Computed values

Pb2(C2O4)Br2 in No. 12 by r²SCAN+rVV10 -> volume 17.3 Å³ per atom
Ho-124 (Ba2HoCu4O8) by r2SCAN -> volume 13.4 Å³ per atom
Rb2NaHgF6 in No. 87 by r2SCAN -> volume 16.9 Å³ per atom
ZnP in No. 61 by r2SCAN -> volume 17.2 Å³ per atom
C16H15BrN2S2 in P-1 by r²SCAN+rVV10 -> volume 10.2 Å³ per atom
RhSnRuO6 in P42nm by r2SCAN -> volume 11.0 Å³ per atom
Na2ScNpTe4 in No. 10 by r²SCAN+rVV10 -> volume 30.6 Å³ per atom
CaLa3In12 in No. 123 by r2SCAN -> volume 26.8 Å³ per atom
RhInGa2 in No. 63 by r2SCAN -> volume 17.3 Å³ per atom
Tb5As2O10Cl in No. 12 by r2SCAN -> volume 14.6 Å³ per atom
Ba2Au6Si3 in No. 189 by r2SCAN -> volume 22.2 Å³ per atom
Y2Ru5SiB2 in No. 127 by r2SCAN -> volume 13.7 Å³ per atom
Mg2RhGeSi in No. 12 by r2SCAN -> volume 17.1 Å³ per atom
Ti2WPt in No. 123 by r2SCAN -> volume 15.7 Å³ per atom
CaPtZn in No. 62 by r2SCAN -> volume 19.6 Å³ per atom
Sr3As14 in No. 14 by r²SCAN+rVV10 -> volume 26.0 Å³ per atom
Ti3Pd4Si4 in No. 71 by r2SCAN -> volume 15.0 Å³ per atom
ordered Na0.5Li0.5TlCl2 in No. 74 by r²SCAN+rVV10 -> volume 25.3 Å³ per atom
La3Y2ScTe6 in No. 12 by r²SCAN+rVV10 -> volume 30.6 Å³ per atom
K2NaTcO4 in I-4 by r2SCAN -> volume 16.8 Å³ per atom
YNb2Ge2 in I4/mmm by r2SCAN -> volume 19.6 Å³ per atom
Tl3Nd2DySe6 in No. 12 by r²SCAN+rVV10 -> volume 29.7 Å³ per atom
ordered Ba0.5Sr0.5FeO3 in No. 123 by r²SCAN+U -> volume 11.9 Å³ per atom
Hg2ZnO2(SeO4) in No. 2 by r2SCAN -> volume 14.2 Å³ per atom
NpCm2O6 in No. 164 by r²SCAN+U -> volume 13.3 Å³ per atom
C14H10Br2Cu2N4 in No. 15 by r²SCAN+rVV10 -> volume 11.8 Å³ per atom
BaAgAsSe3 in No. 12 by r²SCAN+rVV10 -> volume 27.9 Å³ per atom
MgMn2Pd3 in P2/m by r2SCAN -> volume 15.1 Å³ per atom
Mg5Pd2Sn4 in No. 55 by r2SCAN -> volume 20.6 Å³ per atom
Ba5Sr3Pt2 in Ibam by r2SCAN -> volume 50.8 Å³ per atom
spinel CdAl2S4 in No. 227 by r2SCAN -> volume 19.5 Å³ per atom [expt.: CdAl2S4 (I-4): volume 22.82 Å³/atom (diffraction)]
Co4ZnGa5 in P4/mmm by r2SCAN -> volume 12.4 Å³ per atom